formula  space group  case  method  remark  volume [Å³/atom]  lab value
B2 Co2 Mg1  #139  -  TM  -  9.5  -
LuPd2Si2  I4/mmm  -  DFT-PBEsol  -  16.2  -
Al2 In4 N5 Sb1  #156  -  DFT-PBEsol  -  16.2  -
As4 Hg1 In4 Se1  #160  -  DFT-HSE06  -  28.7  -
YSc3Al4Ge4  Cm  -  N12  -  17.9  -
Ag2 Be1 Sn1 Te4  #121  -  DFT-HSE06  -  30.3  -
BaZnAl3  I-4m2  -  DFT (LDA)  -  21.7  -
Mg1 Pd5  #65  -  PET-MAD-S 1.6 (machine-learned potential)  -  15.0  -
Al2 Cu1 Ti3  #123  -  r²SCAN+SOC  -  15.4  -
Ag2 Ge1 Mg1 Se1 Te3  #8  -  DFT-HSE06  -  30.5  -
Sr4ZrPb3O12  P-1  -0.8% biaxial strain in the (010) plane  CHGNet 0.3.0 (machine-learned potential)  -  15.0  -
ordered Mg₀.₂₅Hg₀.₇₅Te  #215  -  SCAN+rVV10  -  33.7  -
Al1 Mg1 Zr2  #47  -  DFT-PBEsol  -  20.0  -
Ge1 Mg1 Mn1  #129  -  rev-vdW-DF2  -  16.1  volume = 17.14 Å³/atom (diffraction)
TlFeS2  C2/m  -  DFT-r2SCAN  not the ground state; doubtful  22.1  volume = 23.69 Å³/atom (diffraction)
Co3 Fe2 Sn1  #164  -  DFT-r2SCAN  -  12.7  -